First-principles data

HSE predicts that L12 Pt3Sn (-1% (001) biaxial strain) has an electronic density of states near the Fermi level (within about 0.2 eV) of 0.220 states/eV per atom, a mean Fermi velocity ⟨v_F⟩ of 3.777 10⁵ m/s, an E(ε) − E(0) of 3.025 meV atom⁻¹ and an average of the two in-plane principal stresses (tension taken as positive) of -2.974 GPa.

GGA-PBEsol gives cubic ruthenium diselenide a G_H of 102.7 GPa, a polycrystalline Young's modulus (Hill) of 254.2 GPa, a C11 of 346.9 GPa, a C12 of 68.31 GPa, a C44 of 83.63 GPa and a Poisson's ratio (Voigt–Reuss–Hill average) of 0.237.

PBEsol+SOC predicts that PrMnSi (P4/nmm) (on the lattice of PrRhSi) has a magnetization M of 1.2 μ_B/atom.

HSE gives InGa3P3Sb (P3m1) (-0.8% biaxial strain in the (11-20) plane) a V/N of 23 Å^3/atom.

HSE predicts that Zn6S3Se2Te (P3m1) has a CBM effective mass of 0.17 m0.

PET-OMat-S (machine-learned potential) predicts that MgAgAl4 (C2/m) (+0.8% (001) biaxial strain) (remark: without LO-TO splitting) has a highest optical phonon frequency at Γ of 302 cm^-1.

AM05+U gives AuCuIn2Se4 (I-4) a V/N of 26 Å^3/atom.

SevenNet-0 (machine-learned potential) gives MgCu2SnSe4 (I-4) (remark: without LO-TO splitting) a highest optical phonon frequency at Γ of 256 cm^-1.

HSE gives CsPbBr3 (cesium lead bromide) (I4/mcm) a theoretical band gap of 2.5 eV.

PBEsol+DMFT predicts that Sc2NbZn (P4/mmm) has a maximum long-time d-shell magnetic moment in the paramagnetic phase of 0.147 Bohr magnetons, a largest instantaneous d-shell moment m_inst of 1.803 Bohr magnetons and a quasiparticle mass enhancement of 1.053.

HSE gives CsFeF6 (R-3m) a theoretical band gap of 4.1 eV.

LDA predicts that Cs2Pt (Fm-3m) has a V/N of 39 Å^3/atom.

r2SCAN+rVV10 predicts that MgZn3S2Se2 (R3m) has a ΔH_f of -1.0 eV atom⁻¹.

PET-OMAD-S (machine-learned potential) predicts that CaScSb (P4/nmm) has a ΔH_f of -0.9 eV atom⁻¹.

r²SCAN predicts that PtCu2Sn2 (P-6m2) has an electronic density of states near the Fermi level (within about 0.2 eV) of 0.276 states/eV per atom, a Drude plasma energy ħω_p averaged over directions of 5.332 eV, a bare in-plane plasma frequency ω_p,ab of 5.562 eV, an ω_p ∥ c of 4.840 eV, an orientation-averaged ρλ product of 15.21 10⁻¹⁶ Ω m² and an in-plane ρ_0 × λ (⊥ c) of 14.54 10⁻¹⁶ Ω m².

HSE predicts that InGa2N3 (I-4m2) has a theoretical smallest direct gap of 1.808 eV.

r2SCAN+D3(BJ) predicts that Sb3AsO4F4 (P1) (remark: doubtful: it relaxed to a cell whose proportions differ from the given one's by over 8%) has a m_h* (harmonic average over directions) of 1.559 m0, a G_H of 11.77 GPa, a polycrystalline Young's modulus (Hill) of 27.44 GPa, a highest Γ-point phonon frequency of the simulation cell of 754.6 cm^-1 and a Poisson's ratio (Voigt–Reuss–Hill average) of 0.166.

PET-OMAD-S (machine-learned potential) gives Nb3Mo (P4/mmm) a Debye characteristic temperature from elastic data of 255.9 K. In the lab, Nb3Mo (alloy, Im-3m) shows a Debye temperature of 305 K (calorimetric, low-temperature specific heat).

r²SCAN predicts that PdF3 (palladium trifluoride) (R-3c) (remark: without LO-TO splitting) has a highest optical phonon frequency at Γ of 531 cm^-1.

SCAN+rVV10 gives Ba2GeTe4 (P2_1/m) a V/N of 38 Å^3/atom.

HSE predicts that YNiHgSi2 (I-4m2) has a theoretical band gap of 0.0 eV.

GGA-PBEsol gives Rb2GeF4Br2 (I4/mmm) (+2.25% biaxial strain in the (100) plane, other dimensions held) a static relative permittivity of 5.

SevenNet-0 (machine-learned potential) gives Mg6TiO8 (Fm-3m) (+0.75% [001] uniaxial strain) a V/N of 10 Å^3/atom.

optB86b-vdW gives B4As3P (Cm) a ΔH_f of -0.1 eV atom⁻¹.

PBEsol+D3(BJ) gives AcScTeO6 (P312) (+2% [0001] uniaxial strain) a frequency of the lowest Γ-point optical mode (negative values denote imaginary frequencies) of 91.65 cm^-1.

HSE gives wurtzite cadmium telluride (remark: without LO-TO splitting) a highest optical phonon frequency at Γ of 141 cm^-1. Experiment gives CdTe (F-43m) a highest zone-centre phonon of 141 cm⁻¹ (Raman scattering).

LDA predicts that Cs2Pb2STe2 (C2/m) has a m_h* (harmonic average over directions) of 1.303 m0.

rVV10 gives TaSe2 (tantalum diselenide) (R-3m) (+3% (0001) biaxial strain) an electronic density of states near the Fermi level (within about 0.2 eV) of 0.673 states/eV per atom, a mean Fermi velocity ⟨v_F⟩ of 4.119 10⁵ m/s, an E(ε) − E(0) of 16.80 meV atom⁻¹ and an average of the two in-plane principal stresses (tension taken as positive) of 3.653 GPa.

LDA predicts that IrRhP2S2 (P2_1) (remark: doubtful: it includes the strain energy of another functional's geometry) has a mixing energy relative to IrPS and RhPS in the P213 structure of -0.322 meV atom⁻¹.

r²SCAN predicts that NaAg2ScCl6 (R-3) (+1% [1-100] uniaxial strain) has a ⟨ε_⊥⟩ of -0.353 %.

r²SCAN gives Nb2Zr4B3C (C2) a mean bond length between the Nb site and its 4 nearest neighbours of 2.275 angstrom.

r²SCAN predicts that Hg3Zn5S5Se3 (P3m1) (+2.4% biaxial strain in the (0001) plane) (remark: without LO-TO splitting) has a highest optical phonon frequency at Γ of 325 cm^-1.